DFT results

r²SCAN gives monoclinic Zr5N6 (space group C2/m, #12) a shear modulus of 147 GPa and a Young's modulus of 360 GPa. r²SCAN predicts that cubic Ru3RhSi4 (space group Im-3m, #229) has a shear modulus of 106 GPa and a Young's modulus of 280 GPa. r²SCAN predicts that Na14Cd3Sb4O20 (space group P1) has a shear modulus of 39 GPa and a Young's modulus of 101 GPa. r2SCAN+rVV10 predicts that monoclinic BiGaHf2Ti4O16 (space group P2/c, #13) has a shear modulus of 86 GPa and a Young's modulus of 226 GPa. r²SCAN gives BaAl3Ge (space group P4/mmm) a shear modulus of 25 GPa and a Young's modulus of 63 GPa. r2SCAN+rVV10 predicts that cubic In3GaO6 (space group Ia-3, #206) has a shear modulus of 72 GPa and a Young's modulus of 191 GPa. PBEsol gives hexagonal BaPdZn (space group P6_3/mmc, #194) a shear modulus of 17 GPa and a Young's modulus of 46 GPa. r2SCAN+rVV10 gives orthorhombic KBaPdTaO6 (space group Pnnm, #58) a shear modulus of 87 GPa and a Young's modulus of 220 GPa. r2SCAN+U predicts that monoclinic YCoO3 (space group P2_1/m, #11) has a shear modulus of 69 GPa and a Young's modulus of 182 GPa. r2SCAN+rVV10 gives triclinic KLiSn2 (space group P-1, #2) a shear modulus of 7 GPa and a Young's modulus of 18 GPa. r²SCAN gives rhombohedral LiSr3CdAsS3 (space group R3m, #160) a shear modulus of 33 GPa and a Young's modulus of 82 GPa. r2SCAN+rVV10 predicts that monoclinic CsGd2AlTa2O10 (space group P2_1/c, #14) has a shear modulus of 62 GPa and a Young's modulus of 154 GPa. r²SCAN predicts that trigonal NaRh3Ga2 (space group P-3m1, #164) has a shear modulus of 73 GPa and a Young's modulus of 189 GPa. r²SCAN gives Sr3Ti14N21 (space group P3) a shear modulus of 66 GPa and a Young's modulus of 174 GPa. r2SCAN+rVV10 gives hexagonal Ba2AgBiTe (space group P6_3/mmc, #194) a shear modulus of 23 GPa and a Young's modulus of 57 GPa. r2SCAN+rVV10 predicts that cubic La2Zr2O7 (space group Fd-3m, #227) has a shear modulus of 90 GPa and a Young's modulus of 231 GPa. In experiments on La2Zr2O7 (Fd-3m), the shear modulus is 94.2 GPa (pyrochlore, ceramic, 298 K, fully dense value, ultrasonic pulse-echo) and the Young's modulus is 204.6 GPa (polycrystal, 98.75% dense, ultrasonic reflection).